We ran r2SCAN meta-GGA on monoclinic GaInTe4Zn in C2, no. 5 (+1.5% biaxial strain parallel to (001)) (remark: doubtful) and found that its conduction-band effective mass is 0.14 m0.

We ran PW91 on tetragonal Al5CuMoW in P4/mmm, no. 123 (-0.8% biaxial strain parallel to (001)) (remark: doubtful) and found that its electronic DOS in a window of about ±0.2 eV centered on the Fermi energy is 0.128 states/eV per atom.

When O3-type CrNaS2 (-3% biaxial strain parallel to (0001)) is calculated with DFT (PBE), the total magnetic moment per atom is 0.75 μ_B/atom.

We ran PET-OMAD-S (machine-learned potential) on monoclinic Co4HfSi4Zr in C2/m, no. 12 (+0.75% biaxial strain parallel to (100)) and found that its E_strain is 1.536 meV/atom and its mean in-plane stress (negative in compression) is 2.445 GPa.

When trigonal Ga3N6Sc2Y in P3m1, no. 156 is calculated with DFT (PBEsol), the average volume per atom is 10.8 A^3/atom.

We ran DFT (PBE) on rhombohedral Ni4Pt in R-3m, no. 166 (+2% biaxial strain parallel to (0001)) and found that its ε_zz (z normal to the (0001) plane) is -1.349 %.

When CeTi in R-3m is calculated with PET-OMat-S (machine-learned potential), the average volume per atom is 22.0 A^3/atom.

When trigonal Al2BInP4 in P3m1, no. 156 (+0.75% strain applied along the [0001] axis) is calculated with r2SCAN meta-GGA, the strain averaged over the two transverse directions is -0.170 %.

When trigonal Hf2N3Nb in P-3m1, no. 164 is calculated with SevenNet-l3i5 (machine-learned potential), the E_f is -1.51 eV atom⁻¹.

We ran DFT (PBEsol) on Sn3ZrPtS7 in I4mm (on the lattice of Pb3ZrPtS7) (remark: doubtful) and found that its electronic DOS in a window of about ±0.4 eV centered on the Fermi energy is 0.260 states/eV per atom.

We ran rev-vdW-DF2 on AgPS3 in C2/m (remark: doubtful: it includes the strain energy of another functional's geometry) and found that its E_f is -0.21 eV atom⁻¹.

We ran PET-OMAD-S (machine-learned potential) on TaNO in C2/m and found that its average volume per atom is 13.4 A^3/atom. In the lab, it shows a volume of 13.51 Å³/atom (diffraction).

When tetragonal Al2O6SrTi in P4/mmm, no. 123 is calculated with MACE-MPA-0 (machine-learned potential), the elastic stiffness constant C44 is 89.60 GPa, the Poisson's ratio (Voigt–Reuss–Hill average) is 0.261, the longitudinal wave velocity of the polycrystalline aggregate is 8.311 km/s, the transverse sound velocity v_t of the polycrystalline aggregate is 4.723 km/s and the Debye temperature Θ_D from the average sound velocity is 722.5 K.

We ran DFT (PBE) on trigonal AlNbTe2 in P-3m1, no. 164 and found that its E_f is -0.09 eV atom⁻¹.

We ran PBE0 on cubic Hf3O8Ti in P-43m, no. 215 and found that its theoretical E_g (direct) is 6.043 eV.

When orthorhombic Cu2PbSe4Sr in Ama2, no. 40 is calculated with PET-OMAD-S (machine-learned potential), the E_f is -0.63 eV atom⁻¹.